First-principles data

Sc3Co8Sn (space group P3m1), substitutional Fe impurity at the Co site (site 1 of 4), 1 in 24
functional: DFT-r2SCAN
cell length a: 4.883 Å
c-axis lattice parameter: 8.017 Å
mean dopant–neighbour distance over the 6 closest atoms: 2.453 Å
atomic volume change ΔΩ/Ω_0: 0.210 %

Si3Ge2Sn (space group Cm), Bi substituting for Sn (next to 4 Ge), 1 in 6
functional: DFT-r2SCAN
cell length a: 17.50 Å
b-axis length: 4.040 Å
c-axis lattice parameter: 8.117 Å
mean dopant–neighbour distance over the 4 closest atoms: 2.709 Å
atomic volume change ΔΩ/Ω_0: 0.754 %

YRu2Ga2C (space group P4/mmm)
functional: DFT-r2SCAN
cell length a: 4.078 Å
c-axis lattice parameter: 5.495 Å

Ta3Mo8 (space group C2/m)
functional: DFT-r2SCAN
cell length a: 13.15 Å
b-axis length: 4.502 Å
c-axis lattice parameter: 6.956 Å
density: 12.22 g/cm³
avg. NN distance r_NN: 2.720 Å
∠(a, c) of the conventional cell: 120.2 degrees

CdZnS2 (space group I-42d)
functional: DFT-HSE06
cell length a: 5.674 Å
c-axis lattice parameter: 11.19 Å
density: 4.461 g/cm³
avg. NN distance r_NN: 2.402 Å
shortest interatomic distance: 2.355 Å

RhAsP (space group P21/c)
functional: DFT-r2SCAN
cell length a: 5.941 Å
b-axis length: 5.948 Å
c-axis lattice parameter: 5.997 Å
density: 7.099 g/cm³
avg. NN distance r_NN: 2.332 Å
∠(a, c) of the conventional cell: 112.8 degrees

ScRuAl5 (space group P4/mmm), Co substituting for Ru, 1 in 4
functional: DFT-r2SCAN
cell length a: 4.177 Å
c-axis lattice parameter: 6.697 Å
mean dopant–neighbour distance over the 8 closest atoms: 2.434 Å
atomic volume change ΔΩ/Ω_0: -1.432 %

Y5Si3 (space group P63/mcm), Pt substituting for Si, 1 in 12
functional: DFT-r2SCAN
cell length a: 8.443 Å
c-axis lattice parameter: 6.405 Å
mean dopant–neighbour distance over the 11 closest atoms: 3.194 Å
atomic volume change ΔΩ/Ω_0: 0.050 %

Ca2Ag2Al3 (space group C2/m), substitutional Zn impurity at the Ag site, 1 in 12
functional: DFT-r2SCAN
cell length a: 10.60 Å
b-axis length: 4.468 Å
c-axis lattice parameter: 7.003 Å
mean dopant–neighbour distance over the 10 closest atoms: 2.970 Å
atomic volume change ΔΩ/Ω_0: -0.204 %

NbMoPt2Al4 (space group Pmm2)
functional: DFT-r2SCAN
cell length a: 3.589 Å
b-axis length: 4.011 Å
c-axis lattice parameter: 8.551 Å

SnMoS2Se2 (space group P1), Cl substituting for S (site 1 of 4), 1 in 12
functional: r2SCAN+rVV10
cell length a: 3.384 Å
b-axis length: 6.432 Å
c-axis lattice parameter: 12.81 Å
mean dopant–neighbour distance over the 3 closest atoms: 2.872 Å
atomic volume change ΔΩ/Ω_0: -0.277 %

Be2Ge2P3Sb (space group C2)
functional: DFT-r2SCAN
cell length a: 11.97 Å
b-axis length: 5.357 Å
c-axis lattice parameter: 5.362 Å
density: 4.079 g/cm³
avg. NN distance r_NN: 2.247 Å
∠(a, c) of the conventional cell: 116.5 degrees

La2Ru3CoGa4 (space group P-4m2)
functional: DFT-r2SCAN
cell length a: 4.378 Å
c-axis lattice parameter: 9.598 Å

Fr2CoF6 (space group Fm-3m), substitutional Cs impurity at the Fr site, 25% Cs
functional: DFT-r2SCAN
cell length a: 9.040 Å
mean dopant–neighbour distance over the 12 closest atoms: 3.213 Å
atomic volume change ΔΩ/Ω_0: -1.503 %

TiS2 (space group I41/amd), substitutional Re impurity at the Ti site, 1 in 8
functional: DFT-r2SCAN
cell length a: 6.915 Å
c-axis lattice parameter: 9.793 Å
mean dopant–neighbour distance over the 6 closest atoms: 2.411 Å
atomic volume change ΔΩ/Ω_0: -0.811 %

SrTa4O11 (space group P6322), substitutional Na impurity at the Ta site (site 1 of 2), 1 in 8
functional: DFT-r2SCAN
cell length a: 6.369 Å
c-axis lattice parameter: 12.82 Å
mean dopant–neighbour distance over the 6 closest atoms: 2.396 Å
atomic volume change ΔΩ/Ω_0: 7.306 %

SrSnS2F (space group P4/nmm)
functional: DFT-r2SCAN
cell length a: 3.905 Å
c-axis lattice parameter: 14.07 Å

pseudo-hollandite TlCr5Se8
functional: DFT-r2SCAN
cell length a: 18.95 Å
b-axis length: 3.666 Å
c-axis lattice parameter: 9.089 Å
observed: a = 18.699, b = 3.594, c = 8.942 Å (diffraction, on the paper's own axes)

delafossite CuGaO2 (space group R-3m), substitutional Na impurity at the Ga site, 14.3% Na
functional: DFT-r2SCAN
cell length a: 3.005 Å
c-axis lattice parameter: 17.05 Å
mean dopant–neighbour distance over the 6 closest atoms: 2.217 Å
atomic volume change ΔΩ/Ω_0: 2.061 %

VCr2Mn3 (space group P4/mmm)
functional: DFT-r2SCAN
cell length a: 2.815 Å
c-axis lattice parameter: 8.438 Å

RbAg2FeV2O8 (space group P-3)
functional: DFT-r2SCAN
remark: not the ground state
cell length a: 5.455 Å
c-axis lattice parameter: 7.426 Å
observed: a = 5.483, c = 7.383 Å (293 K, powder X-ray diffraction)

Hf5Te4 (space group I4/m), substitutional S impurity at the Te site, 1 in 12
functional: DFT-r2SCAN
cell length a: 10.71 Å
c-axis lattice parameter: 3.738 Å
mean dopant–neighbour distance over the 6 closest atoms: 2.697 Å
atomic volume change ΔΩ/Ω_0: -1.589 %

Ru2IrCo2 (space group Cm)
functional: DFT-PBEsol
cell length a: 4.539 Å
b-axis length: 2.622 Å
c-axis lattice parameter: 10.55 Å
density: 13.69 g/cm³
avg. NN distance r_NN: 2.547 Å
average distance from Ir to its 12 nearest neighbors: 2.626 Å

Cu2HgO4 (space group I41/a), Ga substituting for Hg, 1 in 4
functional: DFT-r2SCAN
cell length a: 5.586 Å
c-axis lattice parameter: 9.532 Å
mean dopant–neighbour distance over the 8 closest atoms: 2.241 Å
atomic volume change ΔΩ/Ω_0: -4.174 %